r2SCAN+D4 predicts that Ba3Sr2Ti5O15 (C2/m) has a cell parameter a of 16.756 angstrom, a lattice constant b of 5.590 angstrom, a lattice parameter c of 6.847 angstrom and an interaxial angle β of 105.80 deg. Measurements on RbF (Fm-3m) find a = 5.63 Å (NaCl structure, x-ray diffraction). revTPSS gives B1 rubidium fluoride a cell parameter a of 5.705 angstrom. r2SCAN+D3 predicts that potassium dimolybdate (P1̄) has a cell parameter a of 6.920 angstrom, a lattice constant b of 7.196 angstrom, a lattice parameter c of 7.499 angstrom, an α of 82.51 deg, an interaxial angle β of 67.82 deg and a γ of 85.38 deg. Measurements on Li2PbGeS4 (I-42m) find a = 6.522, c = 7.76 Å (tetragonal, 173 K). HSEsol gives Li₂PbGeS₄ (I4̄2m) a cell parameter a of 6.481 angstrom and a lattice parameter c of 7.670 angstrom. Experiment gives HoNiSb (F-43m) a = 6.29 Å (diffraction). r2SCAN+D4 gives half-Heusler HoNiSb a cell parameter a of 6.267 angstrom. As measured, GdPt2 (Fd-3m) has a = 7.577 Å (C15 Cu2Mg type). HSEsol predicts that GdPt₂ (Fd3̄m) has a cell parameter a of 7.608 angstrom. As measured, CsAuCl3 (I4/mmm) has a = 7.49, c = 10.87 Å (tetragonal perovskite superlattice). DFT (PBE) predicts that tetragonal CsAuCl₃ perovskite has a cell parameter a of 7.632 angstrom and a lattice parameter c of 11.304 angstrom. When TiPd (Pmma) is measured, a = 4.55 Å (powder, X-ray diffraction, on the paper's own axes). DFT (PBEsol) gives B19 TiPd a cell parameter a of 4.529 angstrom, a lattice constant b of 2.755 angstrom and a lattice parameter c of 4.838 angstrom. When NiCO3 (R-3c) is measured, a = 4.598, c = 14.723 Å (calcite type, 299 K, X-ray diffraction). MS2 predicts that NiCO3 (R-3c) has a cell parameter a of 4.592 angstrom and a lattice parameter c of 14.654 angstrom. In the lab, OsSb2 (Pnnm) shows a = 5.941, b = 6.687, c = 3.211 Å (diffraction, on the paper's own axes). AM05 gives osmium diantimonide (Pnnm) a cell parameter a of 5.951 angstrom, a lattice constant b of 6.678 angstrom and a lattice parameter c of 3.196 angstrom. In the lab, ZnAl2O4 (Fd-3m) shows a = 8.085 Å (gahnite, spinel, 299 K, X-ray diffraction). rev-vdW-DF2 gives zinc aluminate spinel (Fd3̄m) a cell parameter a of 8.132 angstrom. r2SCANh gives CsBiGeS4 (P21/c) a cell parameter a of 6.639 angstrom, a lattice constant b of 7.006 angstrom, a lattice parameter c of 19.267 angstrom and an interaxial angle β of 111.39 deg. Experiment gives MnO (Fm-3m) a = 4.445 Å (NaCl type, defective or distorted structure). r2SCAN meta-GGA predicts that rock-salt manganese(II) oxide (Fm3̄m) has a cell parameter a of 4.414 angstrom. When Na2ZnGe2Se6 (I4/mcm) is measured, a = 7.757, c = 18.734 Å (293 K, diffraction). MS2 gives Na₂ZnGe₂Se₆ (I4/mcm) a cell parameter a of 7.815 angstrom and a lattice parameter c of 18.767 angstrom. Measurements on PbCrO4 (P21/c) find b = 7.434 Å (290 K, time-of-flight neutron powder diffraction, on the paper's own axes). r2SCAN meta-GGA predicts that crocoite (lead chromate) has a cell parameter a of 6.805 angstrom, a lattice constant b of 7.437 angstrom, a lattice parameter c of 8.741 angstrom and an interaxial angle β of 127.18 deg. Measurements on AgBiP2Se6 (R-3) find a = 6.644, c = 39.636 Å (powder X-ray diffraction). PBE0 predicts that AgBiP2Se6 (R-3) has a cell parameter a of 6.711 angstrom and a lattice parameter c of 44.676 angstrom. When CsCaCl3 (Pm-3m) is measured, a = 5.399 Å (cubic perovskite, 260 K, neutron powder diffraction). r2SCANh predicts that cubic perovskite CsCaCl3 (Pm-3m) has a cell parameter a of 5.407 angstrom. In the lab, Na2O2 (P-62m) shows a = 6.22, c = 4.47 Å (hexagonal). rVV10 gives sodium peroxide (P6̄2m) a cell parameter a of 6.219 angstrom and a lattice parameter c of 4.465 angstrom. Measurements on NaClO3 (P213) find a = 6.55 Å (NaClO3 type). MS2 predicts that cubic sodium chlorate has a cell parameter a of 6.556 angstrom. When CaH2 (Pnma) is measured, a = 5.925, b = 3.581, c = 6.776 Å (diffraction, on the paper's own axes). revTPSS predicts that cotunnite-type CaH2 (Pnma) has a cell parameter a of 5.860 angstrom, a lattice constant b of 3.546 angstrom and a lattice parameter c of 6.740 angstrom. As measured, NbIr (P4/mmm) has a = 2.85, c = 3.861 Å (diffraction). MS2 gives L10 NbIr a cell parameter a of 2.844 angstrom and a lattice parameter c of 3.857 angstrom. In experiments on Co2TiGa (Fm-3m), a = 5.85 Å (Heusler). optB86b-vdW predicts that Co2TiGa (Fm-3m) has a cell parameter a of 5.789 angstrom. Measurements on Co2Al5 (P63/mmc) find a = 7.68, c = 7.61 Å (D8_11 type). revPBE+D3 predicts that Co₂Al₅ (P6₃/mmc) has a cell parameter a of 7.536 angstrom and a lattice parameter c of 7.466 angstrom. In experiments on Sc5Si3 (P63/mcm), a = 7.861, c = 5.812 Å (Mn5Si3 type). r2SCANh gives Sc₅Si₃ (P6₃/mcm) a cell parameter a of 7.880 angstrom and a lattice parameter c of 5.827 angstrom. In experiments on OsP2 (Pnnm), a = 5.084, b = 5.874, c = 2.904 Å (120 K, diffraction, on the paper's own axes). DFT (PBEsol) predicts that marcasite-type OsP2 (Pnnm) has a cell parameter a of 5.095 angstrom, a lattice constant b of 5.888 angstrom and a lattice parameter c of 2.911 angstrom. In experiments on ScIr (Pm-3m), a = 3.205 Å (CsCl type). DFT (PBEsol) gives CsCl-type ScIr a cell parameter a of 3.189 angstrom. optB88-vdW gives K₂CuGa₃Se₆ (C2/c) a cell parameter a of 11.126 angstrom, a lattice constant b of 11.147 angstrom, a lattice parameter c of 20.836 angstrom and an interaxial angle β of 97.76 deg. As measured, Ba2YInSe5 (Cmc21) has a = 4.252, b = 18.74, c = 13.271 Å (153 K, diffraction, on the paper's own axes). HSEsol predicts that Ba₂YInSe₅ (Cmc2₁) has a cell parameter a of 4.237 angstrom, a lattice constant b of 18.693 angstrom and a lattice parameter c of 13.235 angstrom. rev-vdW-DF2 gives Bi₃O₄Cl (C2/c) a cell parameter a of 19.323 angstrom, a lattice constant b of 5.703 angstrom, a lattice parameter c of 5.713 angstrom and an interaxial angle β of 106.96 deg. Experiment gives Bi4Ge3O12 (I-43d) a = 10.524 Å (diffraction). PBE0 predicts that eulytine-type bismuth germanate has a cell parameter a of 10.601 angstrom. As measured, CuS (P63/mmc) has a = 3.8, c = 16.43 Å. vdW-DF-cx predicts that covellite CuS (P63/mmc) has a cell parameter a of 3.763 angstrom and a lattice parameter c of 16.264 angstrom. Experimentally, PbB4O7 (Pmn21) has a = 10.86, b = 4.463, c = 4.251 Å (293 K, diffraction, on the paper's own axes). r2SCAN meta-GGA gives lead tetraborate (Pmn2₁) a cell parameter a of 10.854 angstrom, a lattice constant b of 4.461 angstrom and a lattice parameter c of 4.250 angstrom.